According to HSE06, SiO2 [C2/m, monoclinic] has a calculated minimum direct band gap of 7.35 eV. Experiment gives SiO2 (P42/mnm) an optical gap of 8.75 eV (single crystal, 290 K, optical absorption threshold).

According to r2SCAN+rVV10, V_Se[0] in Ag2MgSnSeS3 [Cm, monoclinic] (Se-rich) has an E_f of 1.70 eV.